In the lab, bulk W (Im-3m) shows a band gap of 0 eV (a metal, no gap). We ran revPBE on the (111) surface of W in Im-3m (6.4 Å film) and found that its computed band gap is 0.00 eV.
As measured, Ga0.8Al0.2As (alloy, F-43m) has a band gap of 1.76 eV (film, low temperature, -400 mV bias, photocurrent onset). We ran PBE0@PBE on ordered Ga0.8Al0.2As in Imm2 and found that its computed band gap is 2.10 eV.
When the (111) face of L12 NiAu3 in Pm-3m (6.8 Å thick film) is calculated with DFT (PBE), the computed band gap is 0.00 eV.
We ran optB88-vdW on the (001) face of Co-Al compound CoAl4 in I4/m (3.8 Å thick film) and found that its computed band gap is 0.00 eV.
When an ultrathin sheet of ordered InTe0.5S0.5 is calculated with HSE06@PBE, the computed band gap is 2.52 eV.
In experiments on Ga2AlN3 (alloy, P63mc), the band gap is 4.09 eV (film, photoluminescence peak). We ran HSE06@PBE on the (010) face of Ga2AlN3 (gallium aluminum nitride) in Imm2 (14.3 Å thick film) and found that its computed band gap is 3.25 eV.
Experiment gives HfO2 (P21/c) a band gap of 6.0 eV (monoclinic, approximate). We ran PW91 on monoclinic HfO2 in P21/c and found that its computed band gap is 3.98 eV.
We ran DFT-LDA on Ni4Al2BiSb in Pm and found that its computed band gap is 0.00 eV.
When the (110) surface of WGeSi in I4mm (11.5 Å film) is calculated with r2SCAN meta-GGA, the computed band gap is 0.00 eV.
When ordered Cd0.5Zn0.5Te in P3m1 is calculated with PBE+D4, the computed band gap is 0.75 eV.
When TiGe3O8 in Immm is calculated with DFT (PBE), the computed band gap is 1.59 eV.
We ran DFT (PBE) on a (111) surface slab of Ag-In compound Ag3In (thickness ≈ 10 Å, Au substituted for the outermost In) and found that its computed band gap is 0.00 eV.
When In2Ga3AlSb4As2 in Cm is calculated with r²SCAN+D4 (remark: doubtful: so small a gap may close between the k-points), the computed band gap is 0.04 eV.
When bulk In (I4/mmm) is measured, the band gap is 0 eV (a metal, no gap). We ran r²SCAN+D4 on the (110) surface of In in Fm-3m (9.8 Å film) and found that its computed band gap is 0.00 eV.
When the (010) face of NaLiAl2Se4 (sodium lithium aluminum selenide) in C2221 (9.6 Å thick film) is calculated with HSE06@PBE, the computed band gap is 2.00 eV.
Experiment gives WSSe (P3m1) an optical gap of 1.84 eV (film, 1 layer, photoluminescence band centre). We ran HSE06@PBE on a sheet of WSSe in P-3m1 (1 layer) and found that its computed band gap is 2.37 eV.
We ran HSE06 hybrid DFT on the (001) face of TiGeO4 in P21/c (9.8 Å thick film) and found that its computed band gap is 3.74 eV.
In experiments on Mg0.5Zn0.5O (alloy), the band gap is 4.5 eV (film). When ordered Mg0.5Zn0.5O in P4/mmm is calculated with PBE+D3, the computed band gap is 1.56 eV.
When the (010) face of ordered Hf0.5Zr0.5O2 in Pc (15.1 Å thick film) is calculated with HSE06@PBE, the computed band gap is 5.31 eV.
We ran vdW-DF-cx on an ultrathin sheet of ZrMo2O8 (zirconium molybdenum oxide) in P-3m1 (3 monolayers) and found that its computed band gap is 3.16 eV.
In the lab, SnS (Pnma) shows a band gap of 1.16 eV (orthorhombic (GeS-type, Pnma), single crystal, 20 K, x-polarised optical absorption). We ran HSEsol on herzenbergite (SnS) and found that its computed band gap is 1.37 eV.
We ran LDA (VWN) on Ba6PbSnO2 in P4/mmm and found that its computed band gap is 0.00 eV.
Measurements on Ga0.8Al0.2Sb (alloy, F-43m) find a band gap of 0.94 eV (300 K, cast ingot, p-type 8.6e17 to 2.8e18 cm-3, optical). We ran PW91 on the (11-20) face of ordered Ga0.8Al0.2Sb in R3m (8.7 Å thick film) and found that its computed band gap is 0.59 eV.
In the lab, bulk HgSe (F-43m) shows a band gap of 0.0 eV (zero-gap material). When the (110) face of tiemannite (HgSe) (15.5 Å thick film) is calculated with PBE+D3(BJ), the computed band gap is 0.15 eV.
We ran DFT (PBEsol) on the Ni-Al compound NiAl4 in I4/m and found that its computed band gap is 0.00 eV.
When Hf2SnSiO8 in I-4m2 is calculated with WC, the computed band gap is 3.22 eV.
When In3NAs2 in Imm2 is calculated with HSE03, the computed band gap is 0.00 eV.
When the (11-20) surface of InGaAlP3 in P3m1 (5.9 Å film) is calculated with HSE06@PBE, the computed band gap is 1.20 eV.
We ran DFT (PBEsol) on the (110) face of Ir-Pt compound Ir4Pt in I4/m (8.6 Å thick film) and found that its computed band gap is 0.00 eV.
We ran WC on the (100) face of Ag-Cu-Sn compound Ag2CuSn in Pmn21 (9.2 Å thick film) and found that its computed band gap is 0.00 eV.
When CoPtSi2 (cobalt platinum silicide) in Pmc21 is calculated with DFT-LDA, the computed band gap is 0.00 eV.
When the (11-20) surface of wurtzite SnC in P63mc (10.7 Å film, hydrogen-capped) is calculated with PBE+D3(BJ), the computed band gap is 2.09 eV.